Calculated properties

tetragonal BeLiO$_{4}$P in I$\bar{4}$ by PBE -> volume 10 Å³/atom
monoclinic CdHg$_{3}$Sb$_{4}$ in P2$_{1}$, ISPIN = 1 by r²SCAN -> volume 30 Å³/atom
rhombohedral NiSr$_{9}$ in R3m, ISPIN = 1 by r²SCAN -> volume 51 Å³/atom
CsRbBe2V2O8 in P-3m1 by r²SCAN+rVV10 -> volume 14 Å³/atom
clinopyroxene CaCoO$_{6}$Si$_{2}$ by r²SCAN+U+rVV10 -> volume 11 Å³/atom [experimental value: volume 11.09 Å³/atom (diffraction)]
cubic K$_{2}$O$_{6}$ReU in Fm$\bar{3}$m by r²SCAN -> volume 14 Å³/atom
orthorhombic Be$_{3}$CuNa$_{2}$P$_{3}$ in Imm2 by r²SCAN+rVV10 -> volume 15 Å³/atom
Pr10Si6O20(CN2)N4 in P-1 by r²SCAN -> volume 14 Å³/atom